Relaxed structures from a DFT study of N on Te's site in Bi2Te3 (R-3m)

They can include metastable forms and reference structures, such as a clean host or a free molecule. Learned potentials proposed many of the starting structures, and made any amorphous part.

A periodic cell (Bi20NTe29, charge -1), relaxed in r2SCAN+rVV10:
50
Lattice="-10.9873 3.8061 0 -2.1975 6.3435 -10.4599 -2.1975 -8.8809 -10.4599" pbc="T T T"
Bi -8.807 -0.003 -18.909
Bi -13.217 -0.003 -18.803
Te -11.087 -1.262 -17.17
Te -6.657 -1.295 -17.088
Te -13.198 2.513 -17.05
Te -13.176 -2.493 -14.268
Te -8.877 -2.549 -14.172
Te -4.413 -2.503 -14.242
Te -10.978 1.308 -14.247
Te -6.61 1.286 -14.245
Te -13.185 5.154 -14.245
Bi -6.655 -3.864 -12.582
Bi -4.352 0.055 -12.556
Bi -6.587 3.814 -12.551
Bi -11.041 3.882 -12.561
Bi -8.838 -0.086 -12.536
Bi -13.21 -0.004 -12.522
Bi -11.387 -4.054 -12.305
Bi -13.176 8.025 -12.344
Te -2.203 -1.258 -10.466
Te -4.366 2.589 -10.46
Te -8.851 -5.102 -10.431
Te -4.376 -5.11 -10.43
Te -11.038 -1.299 -10.421
Te -6.599 -1.279 -10.425
Te -8.796 2.553 -10.446
Te -6.562 6.321 -10.447
Te -11.005 6.381 -10.443
Bi -6.59 1.231 -8.483
Bi -10.969 1.252 -8.457
Bi -8.812 5.032 -8.506
Bi -4.423 -2.56 -8.449
Bi -8.804 -2.549 -8.407
Bi -2.196 1.26 -8.405
Bi -4.421 5.047 -8.351
Bi -2.215 -6.315 -8.313
Te -6.621 -3.852 -6.675
Te -8.794 -0.018 -6.686
Te -4.43 -0.046 -6.687
Te -11.001 3.75 -6.669
Te -6.579 3.818 -6.713
Te -2.206 -3.872 -6.648
Te -2.247 3.733 -6.588
Te -2.193 -1.267 -3.864
Te -6.576 -1.219 -3.818
Te -4.318 2.535 -3.758
Te -8.73 2.563 -3.833
Bi -6.541 1.31 -2.085
Bi -1.816 1.018 -1.856
N -10.995 3.773 -0.966

A periodic cell (Bi20NTe29, charge +1), relaxed in r2SCAN+rVV10 with forces of up to 0.17 eV/Å left:
50
Lattice="-10.9873 3.8061 0 -2.1975 6.3435 -10.4599 -2.1975 -8.8809 -10.4599" pbc="T T T"
Bi -8.818 0.048 -18.885
Bi -13.153 -0.007 -18.743
Te -11.025 -1.243 -17.096
Te -6.669 -1.256 -17.042
Te -13.184 2.506 -17.008
Te -13.28 -2.343 -14.372
Te -13.127 4.978 -14.283
Te -4.452 -2.495 -14.215
Te -10.919 1.315 -14.222
Te -6.562 1.318 -14.201
Te -9.005 -2.579 -14.079
Bi -11.661 -4.227 -12.716
Bi -6.738 -3.796 -12.504
Bi -8.833 -0.07 -12.461
Bi -4.379 0 -12.522
Bi -13.168 0.078 -12.493
Bi -10.931 3.811 -12.521
Bi -6.475 3.844 -12.475
Bi -13.069 7.499 -12.43
Te -6.528 6.387 -10.467
Te -8.898 -5.08 -10.429
Te -4.356 -5.028 -10.39
Te -11.026 -1.295 -10.403
Te -6.571 -1.274 -10.383
Te -13.138 2.559 -10.427
Te -8.684 2.581 -10.426
Te -4.303 2.591 -10.414
Te -10.945 6.373 -10.42
Bi -10.936 1.21 -8.487
Bi -8.799 -2.576 -8.397
Bi -4.384 -2.481 -8.352
Bi -6.559 1.201 -8.422
Bi -2.139 1.272 -8.362
Bi -8.748 5.032 -8.408
Bi -4.424 5.076 -8.286
Bi -2.194 -6.253 -8.19
Te -8.753 -0.038 -6.674
Te -10.909 3.774 -6.661
Te -6.57 3.811 -6.666
Te -6.593 -3.821 -6.64
Te -2.159 -3.775 -6.563
Te -4.341 -0.026 -6.596
Te -2.252 3.765 -6.568
Te -8.711 2.378 -3.959
Te -6.476 -1.222 -3.768
Te -4.398 2.644 -3.782
Te -1.801 -1.027 -3.652
N -0.57 -0.32 -2.027
Bi -6.526 1.288 -2.031
Bi -2.167 1.473 -1.892

A periodic cell (Bi20NTe29, atomic moments summing to 0.5 μB), relaxed in r2SCAN+rVV10 with forces of up to 0.12 eV/Å left:
50
Lattice="-10.9873 3.8061 0 -2.1975 6.3435 -10.4599 -2.1975 -8.8809 -10.4599" pbc="T T T"
Bi -8.862 0.043 -18.89
Bi -13.312 0.101 -18.813
Te -11.068 -1.231 -17.153
Te -6.671 -1.251 -17.02
Te -13.175 2.493 -16.982
Te -13.273 -2.336 -14.377
Te -13.126 4.974 -14.265
Te -4.438 -2.495 -14.187
Te -10.908 1.306 -14.208
Te -6.553 1.316 -14.194
Te -8.989 -2.581 -14.069
Bi -11.716 -4.249 -12.702
Bi -6.738 -3.78 -12.482
Bi -4.375 0.01 -12.49
Bi -13.161 0.068 -12.475
Bi -10.926 3.808 -12.506
Bi -6.489 3.828 -12.464
Bi -8.82 -0.09 -12.444
Bi -13.083 7.505 -12.426
Te -6.518 6.399 -10.476
Te -8.898 -5.074 -10.423
Te -4.339 -5.046 -10.381
Te -11.016 -1.305 -10.384
Te -6.572 -1.286 -10.383
Te -13.135 2.553 -10.416
Te -8.679 2.581 -10.435
Te -4.306 2.593 -10.414
Te -10.949 6.382 -10.422
Bi -10.957 1.178 -8.453
Bi -8.788 -2.567 -8.386
Bi -6.552 1.249 -8.411
Bi -2.128 1.285 -8.363
Bi -8.739 5.064 -8.405
Bi -2.194 -6.49 -8.269
Bi -4.35 -2.51 -8.319
Bi -4.285 5.198 -8.324
Te -8.745 -0.044 -6.657
Te -10.906 3.798 -6.663
Te -6.53 3.83 -6.727
Te -6.586 -3.83 -6.629
Te -2.161 -3.812 -6.598
Te -4.337 -0.015 -6.602
Te -2.244 3.786 -6.565
Te -8.717 2.39 -3.964
Te -6.481 -1.224 -3.762
Te -4.402 2.647 -3.78
Te -1.809 -1.054 -3.683
N -0.587 -0.312 -2.036
Bi -6.534 1.301 -2.037
Bi -2.178 1.477 -1.892

A periodic cell (Bi20NTe29, charge -1), relaxed in r2SCAN+rVV10:
50
Lattice="-10.9873 3.8061 0 -2.1975 6.3435 -10.4599 -2.1975 -8.8809 -10.4599" pbc="T T T"
Bi -13.158 -0.006 -18.951
Bi -8.806 -0.049 -18.872
Te -6.573 -1.355 -17.157
Te -11.029 -1.312 -17.13
Te -13.242 2.476 -17.149
Te -8.845 2.489 -17.13
Te -13.204 -2.437 -14.284
Te -8.711 -2.448 -14.296
Te -6.574 1.222 -14.265
Te -11.068 1.336 -14.272
Te -13.177 5.026 -14.267
Te -8.744 5.106 -14.254
N -4.399 -2.495 -13.317
Bi -10.96 -3.735 -12.565
Bi -6.243 -3.561 -12.611
Bi -4.402 -0.362 -12.567
Bi -8.864 0.023 -12.568
Bi -13.548 0.241 -12.59
Bi -6.569 3.739 -12.53
Bi -10.969 3.823 -12.542
Bi -13.18 7.57 -12.538
Te -8.753 -5.061 -10.512
Te -11.05 -1.234 -10.488
Te -4.357 2.446 -10.501
Te -6.59 6.324 -10.488
Te -10.953 6.354 -10.485
Te -4.425 -5.109 -10.437
Te -6.654 -1.229 -10.415
Te -8.78 2.527 -10.445
Te -13.159 2.56 -10.394
Bi -2.192 -6.373 -8.457
Bi -4.382 5.021 -8.475
Bi -8.852 -2.55 -8.427
Bi -4.423 -2.56 -8.38
Bi -10.984 1.226 -8.394
Bi -6.588 1.267 -8.389
Bi -2.19 1.282 -8.382
Bi -8.784 5.05 -8.419
Te -2.228 -3.88 -6.661
Te -10.991 3.759 -6.652
Te -6.59 3.786 -6.66
Te -2.201 3.838 -6.66
Te -8.802 -0.059 -6.647
Te -4.403 -0.043 -6.638
Te -2.171 -1.266 -3.817
Te -8.756 2.595 -3.812
Te -4.298 2.665 -3.843
Bi -2.179 1.286 -2.126
Bi -6.528 1.354 -2.083
Te -10.965 3.792 -0.063

A periodic cell (Bi20NTe29, charge +1), relaxed in r2SCAN+rVV10 with forces of up to 0.16 eV/Å left:
50
Lattice="-10.9873 3.8061 0 -2.1975 6.3435 -10.4599 -2.1975 -8.8809 -10.4599" pbc="T T T"
Te -15.352 1.269 -20.89
Bi -8.772 0.021 -18.883
Bi -13.122 0.116 -18.705
Te -10.934 -1.297 -17.093
Te -13.192 2.634 -17.136
Te -6.574 -1.172 -17.024
Te -4.367 -4.57 -16.297
N -4.449 -3.48 -14.5
Te -13.104 -2.656 -14.32
Te -8.74 -2.49 -14.326
Te -11.069 1.325 -14.347
Te -13.175 5.168 -14.265
Te -6.583 1.377 -14.247
Bi -6.24 -3.858 -13.074
Bi -13.64 -0.027 -13.124
Bi -8.849 0.018 -12.587
Bi -11.009 3.837 -12.532
Bi -6.641 3.874 -12.52
Bi -13.111 7.668 -12.52
Bi -10.908 -3.778 -12.427
Bi -4.433 0.286 -12.38
Te -4.407 -5.044 -10.527
Te -11.051 -1.17 -10.497
Te -6.601 -1.232 -10.503
Te -8.804 2.545 -10.475
Te -4.402 2.553 -10.528
Te -8.809 -5.108 -10.381
Te -2.203 -1.247 -10.393
Te -11.002 6.301 -10.437
Te -6.486 6.286 -10.364
Bi -2.186 -6.271 -8.518
Bi -2.181 1.017 -8.516
Bi -6.614 1.193 -8.468
Bi -4.477 -2.591 -8.417
Bi -8.82 -2.444 -8.445
Bi -10.972 1.227 -8.4
Bi -8.759 5.056 -8.383
Bi -4.283 5.187 -7.994
Te -6.657 -3.829 -6.677
Te -2.244 -3.838 -6.677
Te -4.428 -0.078 -6.69
Te -11.014 3.751 -6.667
Te -8.801 -0.009 -6.63
Te -6.593 3.756 -6.618
Te -6.607 -1.209 -3.807
Te -2.16 -1.24 -3.796
Te -4.426 2.381 -3.807
Te -8.699 2.611 -3.723
Bi -2.166 1.188 -1.987
Bi -6.608 1.231 -1.939

A periodic cell (Bi20NTe29, atomic moments summing to 0.6 μB), relaxed in r2SCAN+rVV10:
50
Lattice="-10.9873 3.8061 0 -2.1975 6.3435 -10.4599 -2.1975 -8.8809 -10.4599" pbc="T T T"
Te -15.349 1.257 -20.898
Bi -8.764 0.017 -18.884
Bi -13.157 0.056 -18.712
Te -13.212 2.604 -17.15
Te -10.94 -1.307 -17.094
Te -6.564 -1.204 -17.048
Te -4.369 -4.641 -16.326
N -4.431 -3.517 -14.491
Te -11.061 1.324 -14.359
Te -13.091 -2.637 -14.292
Te -8.718 -2.495 -14.338
Te -13.185 5.146 -14.257
Te -6.575 1.355 -14.243
Te -8.811 5.129 -14.247
Bi -6.211 -3.858 -13.085
Bi -13.639 0.016 -13.099
Bi -8.851 0.014 -12.599
Bi -11.034 3.816 -12.511
Bi -6.639 3.856 -12.526
Bi -13.112 7.663 -12.52
Bi -10.888 -3.774 -12.429
Bi -4.403 0.245 -12.355
Te -4.411 -5.059 -10.531
Te -11.062 -1.18 -10.508
Te -6.616 -1.236 -10.502
Te -8.805 2.54 -10.481
Te -4.39 2.544 -10.503
Te -8.8 -5.116 -10.386
Te -2.228 -1.171 -10.398
Te -10.994 6.303 -10.433
Te -6.496 6.287 -10.378
Bi -2.198 -6.284 -8.519
Bi -8.837 -2.456 -8.451
Bi -6.622 1.192 -8.466
Bi -4.449 -2.546 -8.448
Bi -11.023 1.279 -8.435
Bi -8.757 5.055 -8.38
Bi -2.19 1.267 -8.344
Bi -4.252 5.109 -8.028
Te -6.642 -3.809 -6.696
Te -2.252 -3.824 -6.701
Te -4.431 -0.055 -6.685
Te -8.837 -0.004 -6.661
Te -11.012 3.773 -6.653
Te -6.592 3.742 -6.619
Te -2.156 -1.248 -3.795
Te -4.416 2.374 -3.82
Te -8.699 2.598 -3.723
Bi -2.16 1.199 -1.994
Bi -6.591 1.233 -1.922

A periodic cell (Bi20NTe29, charge +1), relaxed in r2SCAN+rVV10 with forces of up to 0.27 eV/Å left:
50
Lattice="-10.9873 3.8061 0 -2.1975 6.3435 -10.4599 -2.1975 -8.8809 -10.4599" pbc="T T T"
Bi -13.15 -0.234 -19.124
Bi -8.777 0.018 -18.873
Te -11.009 -1.31 -17.184
Te -6.525 -1.216 -17.12
Te -4.16 -2.789 -14.991
Te -13.053 -2.61 -14.357
Te -8.712 -2.385 -14.361
Te -10.934 1.325 -14.407
Te -6.55 1.417 -14.312
Te -13.163 5.03 -14.329
Te -8.767 5.098 -14.274
N -4.832 -1.849 -13.244
Bi -13.225 -0.054 -12.925
Bi -6.354 -3.376 -12.779
Bi -8.776 0.12 -12.61
Bi -10.978 3.744 -12.609
Bi -13.133 7.657 -12.577
Bi -10.85 -3.79 -12.527
Bi -4.399 0.159 -12.496
Bi -6.573 3.865 -12.529
Te -10.986 -1.203 -10.612
Te -8.703 -5.078 -10.506
Te -2.214 -1.268 -10.496
Te -8.746 2.559 -10.481
Te -6.528 6.364 -10.474
Te -4.32 -5.105 -10.434
Te -6.632 -1.233 -10.387
Te -4.351 2.638 -10.366
Te -10.939 6.306 -10.447
Bi -2.309 -6.227 -8.6
Bi -8.691 -2.393 -8.607
Bi -2.185 1.129 -8.495
Bi -10.971 1.282 -8.478
Bi -4.353 -2.494 -8.371
Bi -8.69 5.039 -8.382
Bi -4.306 5.086 -8.401
Bi -6.54 1.354 -8.332
Te -6.628 -3.787 -6.745
Te -2.178 -3.83 -6.707
Te -8.804 -0.027 -6.715
Te -10.954 3.732 -6.695
Te -2.132 3.699 -6.74
Te -4.391 -0.034 -6.635
Te -6.514 3.814 -6.596
Te -4.322 2.535 -3.853
Te -2.12 -1.241 -3.843
Te -8.701 2.576 -3.841
Bi -6.464 1.343 -2.122
Bi -2.185 1.26 -2.13
Te -10.913 3.794 -0.077

A periodic cell (Bi20NTe29, charge +1), relaxed in r2SCAN+rVV10 with forces of up to 0.12 eV/Å left:
50
Lattice="-10.9873 3.8061 0 -2.1975 6.3435 -10.4599 -2.1975 -8.8809 -10.4599" pbc="T T T"
Bi -13.101 0.021 -18.912
Bi -8.787 -0.033 -18.739
Te -11.003 -1.338 -17.063
Te -13.198 2.513 -17.135
Te -8.843 2.518 -17.069
Te -6.517 -1.294 -17.03
Te -13.07 -2.652 -14.254
Te -11.11 1.275 -14.319
Te -13.197 5.16 -14.291
Te -8.689 -2.45 -14.244
Te -6.59 1.364 -14.246
N -4.856 -4.024 -13.808
Bi -2.827 -4.006 -12.836
Bi -8.902 0.072 -12.579
Bi -11.07 3.728 -12.604
Bi -6.685 3.872 -12.564
Bi -13.126 7.705 -12.59
Bi -10.866 -3.774 -12.451
Bi -4.4 0.277 -12.369
Bi -6.556 -3.645 -12.336
Te -10.905 6.397 -10.562
Te -13.121 -5.069 -10.454
Te -2.234 -1.284 -10.497
Te -11.025 -1.224 -10.468
Te -8.811 2.58 -10.486
Te -4.375 2.579 -10.534
Te -8.726 -5.113 -10.416
Te -6.596 -1.132 -10.426
Te -6.564 6.349 -10.444
Te -4.424 -5.104 -10.338
Bi -11.031 1.272 -8.467
Bi -2.152 -6.297 -8.412
Bi -8.85 -2.495 -8.384
Bi -4.462 -2.549 -8.363
Bi -2.23 1.149 -8.449
Bi -6.635 1.311 -8.392
Bi -8.769 5.058 -8.367
Bi -4.34 5.161 -8.326
Te -2.108 3.778 -6.79
Te -2.225 -3.798 -6.658
Te -8.842 0.023 -6.666
Te -11.021 3.773 -6.673
Te -4.435 0.043 -6.63
Te -6.557 3.812 -6.624
Te -3.663 3.149 -3.964
Te -6.629 -1.182 -3.827
Te -2.204 -1.189 -3.839
Te -8.683 2.629 -3.788
Bi -6.617 1.233 -1.955
Bi -2.168 1.203 -2.03

A periodic cell (Bi38NTe56, charge -1), relaxed in r2SCAN+rVV10:
95
Lattice="-4.3949 10.1496 -10.4599 -15.3822 3.8061 0 -4.3949 12.687 10.4599" pbc="T T T"
Bi -17.577 12.674 -8.451
Bi -13.206 12.662 -8.455
Bi -8.804 12.681 -8.43
Te -15.387 11.374 -6.77
Te -6.575 11.399 -6.75
Te -4.383 7.644 -6.736
Te -10.997 11.409 -6.743
Te -17.591 15.192 -6.738
Te -13.231 15.195 -6.742
Te -8.811 15.204 -6.729
Te -10.963 6.385 -3.734
Te -6.535 6.432 -3.725
Te -17.658 10.239 -3.736
Te -13.197 10.184 -3.716
Te -8.723 10.196 -3.719
Te -6.581 13.864 -3.719
Te -15.487 13.984 -3.724
Te -11.033 13.963 -3.706
Te -17.616 17.676 -3.72
Te -8.779 17.733 -3.71
Te -13.196 17.76 -3.715
N -4.405 10.167 -2.838
Bi -4.385 5.092 -2.053
Bi -6.24 9.109 -2.089
Bi -17.952 12.912 -2.092
Bi -19.788 16.098 -2.081
Bi -13.164 5.107 -2.042
Bi -8.728 5.143 -2.049
Bi -10.928 8.927 -2.039
Bi -15.429 8.964 -2.045
Bi -13.271 12.712 -2.023
Bi -8.807 12.702 -2.036
Bi -6.556 16.415 -2.027
Bi -15.393 16.488 -2.042
Bi -10.986 16.494 -2.016
Bi -17.597 20.221 -2.031
Bi -13.181 20.302 -2.02
Bi -8.772 20.285 -2.034
Te -10.974 3.8 -0.045
Te -6.596 3.798 -0.004
Te -2.199 3.807 0.001
Te -13.209 7.638 -0.045
Te -8.755 7.649 -0.02
Te -11.029 11.431 0.002
Te -15.475 11.463 -0.005
Te -13.203 15.222 0.021
Te -8.798 15.24 0.029
Te -19.781 18.931 -0.013
Te -15.386 19.023 0.015
Te -10.987 19.026 0.002
Te -21.972 22.798 -0.023
Te -17.58 22.804 -0.019
Te -13.186 22.839 -0.006
Te -4.409 7.569 0.068
Te -6.651 11.45 0.078
Te -17.561 15.233 0.08
Bi -15.383 6.324 2.014
Bi -6.642 6.317 2.043
Bi -10.989 6.357 1.967
Bi -17.589 10.13 2.045
Bi -8.86 10.129 2.047
Bi -13.257 10.155 1.975
Bi -11.009 13.948 2.036
Bi -13.202 17.749 2.036
Bi -8.801 17.765 2.044
Bi -19.79 21.508 1.971
Bi -15.39 21.554 2.021
Bi -10.991 21.563 2.011
Bi -4.433 10.135 2.066
Bi -15.397 13.929 2.055
Bi -6.61 13.972 2.055
Bi -17.602 17.76 2.051
Te -15.381 8.845 3.731
Te -11.049 8.853 3.712
Te -6.634 8.86 3.744
Te -13.184 12.652 3.736
Te -8.811 12.679 3.739
Te -15.376 16.489 3.747
Te -10.987 16.488 3.734
Te -6.585 16.514 3.743
Te -17.582 20.306 3.73
Te -13.172 20.301 3.724
Te -17.593 12.664 3.755
Te -19.789 16.489 3.754
Te -15.384 11.388 6.741
Te -11.005 11.399 6.748
Te -6.595 11.42 6.741
Te -17.578 15.231 6.736
Te -13.182 15.245 6.738
Te -8.794 15.229 6.729
Te -19.785 19.073 6.737
Bi -15.364 13.953 8.425
Bi -10.983 13.952 8.424
Bi -6.574 13.973 8.428
Te -19.763 16.49 10.433

A periodic cell (Bi38NTe56, charge -1), relaxed in r2SCAN+rVV10:
95
Lattice="-4.3949 10.1496 -10.4599 -15.3822 3.8061 0 -4.3949 12.687 10.4599" pbc="T T T"
Bi -17.568 12.681 -8.441
Bi -13.197 12.667 -8.438
Bi -8.79 12.686 -8.407
Te -4.387 7.659 -6.704
Te -15.391 11.391 -6.731
Te -10.998 11.42 -6.706
Te -6.564 11.404 -6.701
Te -17.591 15.206 -6.731
Te -13.235 15.206 -6.709
Te -8.815 15.213 -6.686
Te -10.962 6.374 -3.769
Te -6.53 6.42 -3.767
Te -17.644 10.227 -3.764
Te -13.198 10.174 -3.752
Te -8.719 10.182 -3.759
Te -6.581 13.86 -3.758
Te -15.485 13.973 -3.757
Te -17.615 17.657 -3.758
Te -13.193 17.752 -3.752
Te -11.032 13.952 -3.746
Te -8.784 17.725 -3.748
N -4.41 10.157 -2.85
Bi -13.173 5.1 -2.058
Bi -8.735 5.142 -2.059
Bi -4.394 5.087 -2.07
Bi -10.933 8.918 -2.053
Bi -15.429 8.953 -2.056
Bi -6.246 9.097 -2.108
Bi -8.811 12.69 -2.062
Bi -17.955 12.9 -2.108
Bi -19.794 16.089 -2.101
Bi -15.399 16.481 -2.06
Bi -13.278 12.704 -2.04
Bi -6.568 16.412 -2.042
Bi -10.994 16.486 -2.03
Bi -17.608 20.209 -2.047
Bi -13.19 20.297 -2.033
Bi -8.78 20.28 -2.05
Te -10.969 3.807 -0.046
Te -6.593 3.799 0.002
Te -2.202 3.809 -0.002
Te -13.195 7.638 -0.044
Te -8.757 7.649 -0.015
Te -11.028 11.432 0.002
Te -15.471 11.458 -0.004
Te -13.199 15.223 0.024
Te -8.799 15.234 0.029
Te -19.785 18.939 -0.007
Te -15.386 19.026 0.018
Te -10.987 19.026 0.001
Te -21.973 22.798 -0.026
Te -17.584 22.803 -0.02
Te -13.187 22.84 -0.006
Te -4.416 7.574 0.066
Te -6.648 11.437 0.073
Te -17.563 15.237 0.077
Bi -15.377 6.334 2.023
Bi -10.981 6.366 1.986
Bi -13.248 10.168 1.99
Bi -19.786 21.516 1.991
Bi -15.384 21.562 2.037
Bi -10.982 21.572 2.028
Bi -6.636 6.326 2.058
Bi -17.587 10.136 2.06
Bi -8.85 10.135 2.06
Bi -4.424 10.142 2.082
Bi -15.39 13.936 2.067
Bi -11.003 13.956 2.054
Bi -6.604 13.967 2.069
Bi -17.595 17.77 2.065
Bi -13.195 17.756 2.053
Bi -8.795 17.769 2.058
Te -11.05 8.863 3.745
Te -15.387 8.859 3.763
Te -6.636 8.87 3.78
Te -17.594 12.673 3.789
Te -13.19 12.666 3.776
Te -8.813 12.684 3.778
Te -19.788 16.499 3.793
Te -15.384 16.497 3.779
Te -10.991 16.501 3.775
Te -6.593 16.514 3.775
Te -17.586 20.32 3.767
Te -13.175 20.314 3.759
Te -15.383 11.374 6.706
Te -11.006 11.385 6.715
Te -6.594 11.411 6.707
Te -17.574 15.221 6.697
Te -13.178 15.238 6.704
Te -8.791 15.222 6.695
Te -19.784 19.063 6.704
Bi -15.372 13.949 8.409
Bi -10.991 13.947 8.41
Bi -6.583 13.966 8.416
Te -19.765 16.492 10.428

A periodic cell (Bi20NTe29, charge +1), relaxed in HSE06 with forces of up to 0.28 eV/Å left:
50
Lattice="-10.9873 3.8061 0 -2.1975 6.3435 -10.4599 -2.1975 -8.8809 -10.4599" pbc="T T T"
Te -15.352 1.274 -20.896
Bi -8.776 0.023 -18.896
Bi -13.096 0.125 -18.711
Te -13.17 2.642 -17.176
Te -10.925 -1.291 -17.112
Te -6.598 -1.16 -17.042
Te -4.367 -4.553 -16.295
N -4.442 -3.497 -14.484
Te -13.108 -2.669 -14.321
Te -8.744 -2.493 -14.317
Te -11.067 1.328 -14.33
Te -6.595 1.388 -14.225
Te -13.17 5.189 -14.248
Bi -13.637 -0.06 -13.151
Bi -6.229 -3.874 -13.102
Bi -8.852 0.008 -12.584
Bi -11.01 3.848 -12.533
Bi -6.645 3.878 -12.515
Bi -13.111 7.673 -12.516
Bi -10.917 -3.773 -12.419
Bi -4.44 0.323 -12.381
Te -4.406 -5.05 -10.525
Te -11.042 -1.182 -10.484
Te -6.6 -1.213 -10.493
Te -8.803 2.544 -10.474
Te -4.409 2.537 -10.533
Te -8.842 -5.121 -10.356
Te -2.2 -1.225 -10.38
Te -11.004 6.301 -10.441
Te -6.484 6.285 -10.366
Bi -2.184 -6.271 -8.525
Bi -2.179 0.982 -8.51
Bi -6.613 1.18 -8.469
Bi -4.48 -2.596 -8.42
Bi -8.809 -2.44 -8.448
Bi -10.969 1.221 -8.403
Bi -8.757 5.057 -8.389
Bi -4.288 5.203 -7.962
Te -6.657 -3.831 -6.706
Te -2.246 -3.842 -6.706
Te -4.438 -0.099 -6.701
Te -8.804 -0.014 -6.65
Te -11.003 3.733 -6.687
Te -6.595 3.77 -6.633
Te -6.603 -1.199 -3.783
Te -2.16 -1.236 -3.769
Te -4.425 2.376 -3.792
Te -8.697 2.614 -3.69
Bi -2.166 1.185 -1.978
Bi -6.612 1.233 -1.931

A periodic cell (Bi20NTe29, charge -1), relaxed in HSE06 with forces of up to 0.11 eV/Å left:
50
Lattice="-10.9873 3.8061 0 -2.1975 6.3435 -10.4599 -2.1975 -8.8809 -10.4599" pbc="T T T"
Bi -13.157 -0.013 -18.951
Bi -8.818 -0.041 -18.881
Te -11.02 -1.311 -17.157
Te -6.605 -1.349 -17.209
Te -13.208 2.494 -17.213
Te -13.206 -2.434 -14.25
Te -8.707 -2.45 -14.271
Te -6.578 1.224 -14.235
Te -11.067 1.346 -14.248
Te -13.189 5.022 -14.229
Te -8.743 5.105 -14.222
N -4.402 -2.494 -13.282
Bi -10.96 -3.73 -12.558
Bi -6.234 -3.555 -12.589
Bi -8.868 0.018 -12.566
Bi -13.557 0.251 -12.571
Bi -4.411 -0.365 -12.546
Bi -6.569 3.743 -12.524
Bi -10.972 3.828 -12.541
Bi -13.182 7.573 -12.534
Te -8.762 -5.066 -10.506
Te -11.045 -1.241 -10.477
Te -4.356 2.454 -10.494
Te -6.588 6.327 -10.482
Te -10.953 6.354 -10.481
Te -4.422 -5.112 -10.432
Te -6.653 -1.228 -10.413
Te -8.78 2.526 -10.445
Te -13.16 2.56 -10.396
Bi -2.195 -6.381 -8.455
Bi -4.375 5.019 -8.473
Bi -4.424 -2.561 -8.382
Bi -8.83 -2.547 -8.439
Bi -10.986 1.226 -8.402
Bi -6.586 1.265 -8.397
Bi -2.191 1.268 -8.394
Bi -8.781 5.046 -8.423
Te -6.649 -3.857 -6.7
Te -2.227 -3.886 -6.691
Te -8.803 -0.058 -6.685
Te -4.403 -0.04 -6.668
Te -10.995 3.757 -6.684
Te -6.587 3.782 -6.69
Te -2.202 3.798 -6.705
Te -2.172 -1.263 -3.792
Te -8.752 2.6 -3.78
Te -4.297 2.665 -3.82
Bi -2.182 1.29 -2.124
Bi -6.526 1.359 -2.076
Te -10.963 3.792 -0.06

A periodic cell (Bi20NTe29, net moment 1 μB), relaxed in HSE06 with forces of up to 0.13 eV/Å left:
50
Lattice="-10.9873 3.8061 0 -2.1975 6.3435 -10.4599 -2.1975 -8.8809 -10.4599" pbc="T T T"
Bi -13.146 -0.008 -18.958
Bi -8.799 -0.05 -18.876
Te -11.017 -1.306 -17.152
Te -6.581 -1.341 -17.195
Te -13.209 2.487 -17.181
Te -13.219 -2.448 -14.264
Te -8.722 -2.45 -14.275
Te -11.081 1.331 -14.257
Te -6.595 1.215 -14.243
Te -13.2 5.014 -14.244
Te -8.756 5.1 -14.239
N -4.417 -2.5 -13.286
Bi -10.972 -3.738 -12.568
Bi -6.248 -3.561 -12.592
Bi -4.415 -0.37 -12.55
Bi -8.88 0.02 -12.571
Bi -13.575 0.251 -12.573
Bi -10.984 3.824 -12.555
Bi -6.586 3.735 -12.53
Bi -13.2 7.577 -12.534
Te -8.762 -5.061 -10.518
Te -11.035 -1.247 -10.476
Te -4.363 2.458 -10.497
Te -10.95 6.345 -10.487
Te -6.591 6.33 -10.487
Te -4.42 -5.114 -10.433
Te -6.648 -1.219 -10.41
Te -13.154 2.549 -10.4
Te -8.784 2.532 -10.445
Bi -2.18 -6.367 -8.452
Bi -4.363 5.023 -8.473
Bi -8.827 -2.55 -8.428
Bi -4.405 -2.558 -8.377
Bi -10.967 1.229 -8.393
Bi -6.571 1.274 -8.388
Bi -2.184 1.289 -8.393
Bi -8.769 5.048 -8.415
Te -2.209 -3.877 -6.683
Te -6.631 -3.848 -6.685
Te -8.786 -0.06 -6.671
Te -4.387 -0.032 -6.667
Te -10.984 3.769 -6.672
Te -6.572 3.795 -6.675
Te -2.184 3.818 -6.695
Te -2.19 -1.27 -3.792
Te -8.771 2.59 -3.795
Te -4.31 2.657 -3.822
Bi -2.195 1.281 -2.124
Bi -6.542 1.357 -2.083
Te -10.962 3.788 -0.062

A periodic cell (Bi20NTe29, net moment 1 μB), relaxed in HSE06 with forces of up to 0.27 eV/Å left:
50
Lattice="-10.9873 3.8061 0 -2.1975 6.3435 -10.4599 -2.1975 -8.8809 -10.4599" pbc="T T T"
Te -15.347 1.257 -20.898
Bi -8.772 0.021 -18.892
Bi -13.149 0.055 -18.706
Te -13.185 2.613 -17.197
Te -10.934 -1.306 -17.113
Te -6.588 -1.208 -17.085
Te -4.378 -4.651 -16.343
N -4.43 -3.534 -14.472
Te -13.096 -2.65 -14.279
Te -8.726 -2.493 -14.327
Te -11.057 1.32 -14.341
Te -6.583 1.363 -14.217
Te -8.803 5.135 -14.209
Te -13.187 5.157 -14.221
Bi -6.206 -3.876 -13.103
Bi -13.639 -0.011 -13.111
Bi -8.851 0.011 -12.595
Bi -11.036 3.817 -12.511
Bi -6.637 3.856 -12.519
Bi -13.116 7.669 -12.514
Bi -10.891 -3.768 -12.424
Bi -4.412 0.292 -12.329
Te -4.41 -5.064 -10.525
Te -11.048 -1.19 -10.492
Te -6.615 -1.217 -10.493
Te -8.804 2.538 -10.482
Te -4.389 2.541 -10.497
Te -8.826 -5.126 -10.366
Te -2.226 -1.156 -10.398
Te -10.997 6.306 -10.433
Te -6.493 6.287 -10.379
Bi -2.196 -6.292 -8.52
Bi -8.821 -2.458 -8.457
Bi -4.447 -2.541 -8.453
Bi -6.621 1.189 -8.467
Bi -11.025 1.286 -8.438
Bi -8.755 5.056 -8.384
Bi -2.19 1.243 -8.348
Bi -4.251 5.116 -8.019
Te -6.64 -3.809 -6.73
Te -2.25 -3.829 -6.734
Te -4.437 -0.055 -6.703
Te -8.84 -0.013 -6.697
Te -11.011 3.78 -6.676
Te -6.587 3.747 -6.649
Te -2.157 -1.246 -3.766
Te -4.414 2.368 -3.808
Te -8.701 2.599 -3.691
Bi -2.162 1.201 -1.99
Bi -6.592 1.244 -1.917
